Crystal, Space group, System, Functional, Remark, Result, experimental value
Ga6P3Sb2As, C2, -, HSE06@PBE, -, calculated E_g^dir 1.054 eV, -
Li4Sc2TaNbS8, C2/m, -, PET-OMAD-S (machine-learned potential), -, formation energy per atom -1.50 eV atom⁻¹, -
1T-HfS2, -, "substitutional I impurity at the S site, biaxial ε_∥ = -3% on (0001), doping level 1/18", PBE+D3(BJ), -, cell parameter a 3.497 Å; c-axis lattice parameter 6.002 Å; average distance from the dopant site to its 3 nearest neighbors 2.889 Å; relative variation of the volume per atom 3.118 %, -
LiNO2 (110), Imm2, 13.9 Å slab, HSE06@PBE, -, ionization energy 7.56 eV, -
zinc-blende SiGe, F-43m, -, HSE06, -, calculated max. energy gap near E_F 1.193 eV; calculated HOMO-LUMO energy gap ΔE_HL 1.193 eV, "Si0.5Ge0.5 (alloy, amorphous): optical gap 1.43 eV (film, hydrogenated a-Si,Ge:H, about 50 at.% Ge, magnetron sputtered, Tauc plot)"
ZrTiN2Cl2, P2/m, -, LDA+U, -, reciprocal of the direction-averaged inverse hole effective mass 0.907 mₑ, -
SnCSi22, Amm2, -, GLLB-SC, -, electron band mass 0.28 mₑ, -
CsRb4Ca2As3 (100), I4/mmm, 10.9 Å slab, PBE, -, γ_surf 0.20 J/m2, -
α-V2O5, -, -, PBEsol, -, atomic volume 12.5 Å3/atom, volume 12.91 Å³/atom (diffraction)
In2SeS, P-3m1, "freestanding sheet, 2 ML", PET-OMat-S+D3(BJ) (machine-learned potential), -, cleaving energy 0.33 J/m2, -
MoReS3Se, Pm, "freestanding sheet, 3 ML", r²SCAN+D3(BJ), -, mean nearest-neighbour distance 2.400 Å; height difference Δz between the highest and lowest atoms 15.89 Å; average interlayer spacing 6.260 Å, -
LiAlS2, P3m1, "Sn substituting for Al, 1 in 9", r²SCAN0, -, calculated HOMO-LUMO energy gap ΔE_HL 1.700 eV; net spin magnetisation per cell 1 μ_B; largest on-site spin moment 0.242 μ_B, -
ZnPb (110), Pm-3m, 7.8 Å slab, r²SCAN, -, work function 4.05 eV, -
HfWO4, Cmmm, "substitutional Mo impurity at the W site, substituted fraction x = 1/4", PBEsol, -, cell parameter a 6.747 Å; b-axis lattice constant 6.867 Å; c-axis lattice parameter 3.082 Å; average distance from the dopant site to its 6 nearest neighbors 2.094 Å; relative variation of the volume per atom 0.597 %, -
Si4GeC3, P-43m, -, SCAN, -, density of states within about 0.4 eV of the Fermi energy 0.105 states/eV per atom, -
cadmoselite (CdSe), -, "(10-10)-oriented surface, 15.2 Å slab", PBE, -, mean nearest-neighbour distance 2.645 Å; height difference between the highest and lowest nuclei in the film 13.16 Å; minimum nearest-neighbour distance 2.560 Å, -
L10 PdZn, P4/mmm, "neutral H interstitial, 32-atom cell, Zn-rich", SCAN, doubtful: it includes the strain energy of another functional's geometry, formation enthalpy 0.87 eV, -
SnGe2SiO8, C2, "substitutional Ga impurity at the Ge site, substituted fraction x = 1/4", HSE06@PBE, -, calculated max. energy gap near E_F 2.841 eV; calculated HOMO-LUMO energy gap ΔE_HL 1.424 eV; net spin magnetisation per cell 1 μ_B; largest on-site spin moment 0.263 μ_B, -
FeB-type TiSi, -, -, PBE+D2, doubtful: it includes the strain energy of another functional's geometry, formation energy per atom -0.82 eV atom⁻¹, formation enthalpy -39.2 kcal/mol (orthorhombic)
In2PAs, R3m, -, PBE+D3(BJ), -, calculated bandgap 0.00 eV, -
GeSc2SeTe3, Imm2, "(010) surface, 14.5 Å film", r²SCAN, -, ionization energy 4.63 eV, -
L10 NiFe, P4/mmm, "(110) surface, 3.5 Å film", PBEsol, -, mean nearest-neighbour distance 2.393 Å; height difference between the highest and lowest nuclei in the film 1.689 Å; minimum nearest-neighbour distance 2.371 Å, -
V3CN2, P-3m1, "neutral vanadium vacancy defect (next to 6 N), calculated in a cell of 24 atoms", PBE, -, average nearest-neighbor outward relaxation at the defect site 0.033 Å; maximum host-atom displacement Δr_max 0.111 Å, -
BaMg2P2 (11-20), P-3m1, 8.8 Å slab, PBE0@PBE, -, ionization energy 4.86 eV, -